DFT results

Task: estimate the r2SCAN+U fit to orders result for NbV$_{3}$O$_{8}$ (C2, No. 5).
Answer: magnon bandwidth by the fit to orders 143 meV, Curie-Weiss temperature by the fit to orders 195 K, mean-field Curie temperature by the fit to orders 219 K and spin-wave stiffness by the fit to orders 150 meV Å²

Task: estimate the r2SCAN+rVV10 fit to orders result for VSCl (C2/m, No. 12).
Answer: magnon bandwidth by the fit to orders 543 meV, Curie-Weiss temperature by the fit to orders 1019 K and mean-field ordering temperature by the fit to orders 1019 K

Q: What does r2SCAN+rVV10 fit to orders give for CrSeI (I4$_{1}$md, No. 109)?
A: The magnon bandwidth by the fit to orders is 121 meV, the Curie-Weiss temperature by the fit to orders is 444 K, the mean-field Curie temperature by the fit to orders is 444 K and the spin-wave stiffness by the fit to orders is 177 meV Å².

Q: What does r2SCAN+U fit to orders give for Ac2NiMnO6 (R-3)?
A: The magnon bandwidth by the fit to orders is 238 meV, the Curie-Weiss temperature by the fit to orders is 461 K, the mean-field Curie temperature by the fit to orders is 496 K and the spin-wave stiffness by the fit to orders is 191 meV Å².

When CrSBr (Pmmn) is measured, the highest magnon energy is 45 meV (roughly, by inelastic neutron scattering, on single crystals).
Task: estimate the r2SCAN+rVV10 fit to orders result for chromium sulfur bromide (P-3m1, No. 164).
Answer: magnon bandwidth by the fit to orders 139 meV, Curie-Weiss temperature by the fit to orders 553 K and mean-field ordering temperature by the fit to orders 553 K

As measured, Mn2F5 (phase not stated) has a Curie-Weiss temperature of -45 K (magnetic susceptibility).
Q: What does r2SCAN+U fit to orders give for Mn2F5 (P-1)?
A: The magnon bandwidth by the fit to orders is 68 meV, the Curie-Weiss temperature by the fit to orders is 242 K, the magnon speed by the fit to orders is 4.2 km/s and the mean-field Néel temperature by the fit to orders is 293 K.

Task: estimate the r2SCAN+U fit to orders result for Cr$_{2}$V$_{2}$O$_{7}$ (P-1, No. 2).
Answer: magnon bandwidth by the fit to orders 156 meV, Curie-Weiss temperature by the fit to orders 96 K, mean-field Curie temperature by the fit to orders 211 K and spin-wave stiffness by the fit to orders 73 meV Å²